Computed values

## IrPdGe₂ [P2₁]
DFT-LDA results
ΔEf: -0.26 eV/atom

## GaAlO₃ [R32]
r2SCAN meta-GGA results
remark: doubtful: it includes the strain energy of another functional's geometry
ΔEf: -2.72 eV/atom

## CdFe₄P₄S [I4/mmm]
DFT (PBE) results
remark: doubtful: it includes the strain energy of another functional's geometry
ΔEf: 0.15 eV/atom

## AlGa₃N₂Sb₂ [Cm]
SevenNet-l3i5 (machine-learned potential) results
remark: doubtful: it includes the strain energy of another functional's geometry
ΔEf: 0.03 eV/atom

## β-GeTe
r2SCAN+rVV10 results
ΔEf: -0.02 eV/atom
measured: GeTe (R3m): formation enthalpy = -7.8 kcal/mol (298 K)

## MgHgZn₆S₈ [P3m1]
DFT-LDA results
remark: doubtful: it includes the strain energy of another functional's geometry
ΔEf: -0.87 eV/atom

## SiSe₂ [C2]
MACE-MPA-0 (machine-learned potential) results
ΔEf: -0.28 eV/atom
measured: SiSe2 (Ibam): formation enthalpy = -180 kJ/mol, or -0.61 eV/atom (298 K, thermochemical tables)

## AgVSi₂O₆ [C2/c]
PBE+U results
ΔEf: -2.60 eV/atom